Simulation summary

According to PET-OMat-S (machine-learned potential), the (11-20) surface of TiCrSe2 (P-3m1) (5.4 Å film) has a surface energy of 0.65 J/m2.
At the GGA-PBEsol level, vanadium on the Mo site in hexagonal WMo₂C₃ (P-6m2) (1 in 8) shows a substitution energy of 0.10 eV.
According to PET-OMat-S+D3(BJ) (machine-learned potential), a neutral W vacancy defect (next to 3 S and 3 Se) in trigonal ordered WS₁.₅Se₀.₅ (P3m1) (24-atom cell, from the pure elements) has a formation energy of 5.11 eV.
At the HSE06@PBE level, the (11-20) surface of Al2CO (P-6m2) (5.1 Å film) shows an ionization potential of 5.38 eV.
According to GGA-PBE, an atomically thin sheet of BiSb₃SeTe₅ has an ionization potential of 4.98 eV.
At the PBE+D3(BJ) level, rhombohedral As₂Se₃ (R-3m) shows a volume of 22.3 Å³/atom. Experimentally, As2Se3 (P21/c) has a volume of 25.62 Å³/atom (diffraction).
At the r²SCAN level, a neutral Al-on-P antisite (next to 1 Al and 3 Ga) in rhombohedral ordered Ga₀.₅Al₀.₅P (R3m) (28-atom cell) shows a net spin moment of the cell of 1.999 μB and a largest spin moment on one atom of 0.185 μB.
At the r²SCAN level, a (010) slab of orthorhombic ThWB₄ (Cmmm) (9.6 Å film) shows a density of states within about 0.2 eV of the Fermi level of 0.368 states/eV per atom.
At the HSE level, a slab model of the (010) surface of ordered Sn₀.₅Si₀.₅O₂ (about 9 Å thick ({100} on the underlying tetragonal axes), with S for the outermost O) shows a theoretical band gap of 2.18 eV.
At the GGA-PBEsol level, L12 Fe₃Pt shows a lattice constant a of 3.674 Å. In experiments on it, a = 3.73 Å (L1_2, ordered, below 850 C).
At the SevenNet-0 (machine-learned potential) level, rutile GeO₂ shows a volume of 9.7 Å³/atom. Experiment gives it a volume of 9.26 Å³/atom (diffraction).
According to LDA, O on the N site (site 3 of 3) in monoclinic Zr₆CN₅ (P2/m) (1 in 10) has a density of states within about 0.4 eV of the Fermi level of 0.308 states/eV per atom.
At the optB86b-vdW level, monoclinic Mn₂V₂O₇ (C2/m) shows a magnetic moment of 0.91 μB/atom.
At the LDA level, a (11-20) slab of rhombohedral In₂CS (R3m) (5.7 Å film) (remark: doubtful: it includes the strain energy of another functional's geometry) shows a surface energy of 1.08 J/m2.
At the GGA-PBEsol level, Na2Au2TeSe (P4mm) shows a volume of 22.8 Å³/atom.
At the GGA-PBEsol level, a neutral Mg-on-Hg antisite in tetragonal Mg₂HgSeTe₂ (I-4m2) (under +2.4% of biaxial strain in the (001) plane (on the ordered crystal's own axes), 30-atom cell) shows a mean outward shift of the defect site's first shell of neighbours of -0.032 Å and a largest shift of a host atom of 0.032 Å.
According to HSE06@PBE, a (110) slab of cubic LiAgTe (F-43m) (11.5 Å film) has a theoretical band gap of 1.96 eV.
At the PET-OMat-S+D3(BJ) (machine-learned potential) level, a neutral Se interstitial in trigonal ordered GaSe₀.₈₇₅S₀.₁₂₅ (P3m1) (48-atom cell, from the pure elements) shows a formation energy of 1.64 eV.
At the LDA level, a (10-10) slab of hexagonal YAgPb (P-62m) (6.5 Å film) (remark: doubtful) shows a density of states within about 0.2 eV of the Fermi level of 0.346 states/eV per atom.
At the HSE06@PBE level, a (100) slab of tetragonal HfSnO₄ (P-42₁m) (4.8 Å film) shows a theoretical band gap of 3.89 eV.
According to HSE06+D3(BJ), orthorhombic SnGeTi₂O₈ (Pmmm) has a theoretical band gap of 3.05 eV.
According to PET-OMat-S (machine-learned potential), the (100) surface of CoCu (C2/m) (8.2 Å film) has a surface energy of 1.63 J/m2.
According to GGA-PBE, Si on the P site (next to 3 Ga and 1 In) in trigonal InGaPAs (P3m1) (25% Si) has a lattice constant a of 4.100 Å, a lattice constant c of 13.87 Å, a mean distance from the doped site to its 4 nearest neighbours of 2.520 Å and a change in volume per atom of 0.397 %.
According to r²SCAN, the (110) surface of ZrSiO4 (I41/amd) (9.4 Å film) has a theoretical band gap of 4.72 eV. In the lab, bulk ZrSiO4 (I41/amd) shows a band gap of 7.1 eV (estimate from synchrotron-excited luminescence spectra).
According to LDA, a neutral Sb-on-Te antisite (site 5 of 6) in a sheet of BiSb₃Te₆ (20-atom cell) (remark: doubtful) has a work function of 5.08 eV.
According to GGA-PBE, orthorhombic VO₂ (Pnma) has a lattice constant a of 5.940 Å, a lattice constant b of 3.850 Å, a lattice constant c of 8.431 Å, a density of 2.857 g/cm³, a mean distance to the nearest neighbour of 1.802 Å and a shortest distance between two atoms of 1.767 Å. Measurements on VO2 (monoclinic, P21/c) find a density of 4.65 g/cm³ (X-ray density).
At the GGA-PBEsol level, a (010) slab of orthorhombic TlBiCl₄ (Cmmm) (10.1 Å film) shows a surface energy of 0.03 J/m2.
At the GGA-PBE level, monoclinic CsSrI₂Cl (Pm) (remark: doubtful: the cell and its end members may not have kept one structure) shows an energy of mixing from CsSrCl3 and CsSrI3 in the P1 structure of -2.612 meV/atom.
According to GGA-PBE, an atomically thin sheet of GeSb₂SeTe₃ (remark: doubtful) has an electron affinity of 4.68 eV.
According to PET-MAD-S 1.6 (machine-learned potential), an atomically thin sheet of orthorhombic Sb₂Se₃ (Pnma) (1 layer) (remark: doubtful: it includes the strain energy of another functional's geometry) has a formation energy of -0.23 eV/atom.
At the LDA level, a (010) slab of marcasite-type RuSb₂ (Pnnm) (13.3 Å film) shows a work function of 4.77 eV.
At the r²SCAN level, triclinic Ge₃Si₁₂P (P1) (middle pair) shows a lattice constant a of 7.759 Å, a lattice constant b of 7.743 Å, a lattice constant c of 12.68 Å and a shortest distance between the two P atoms of 3.718 Å.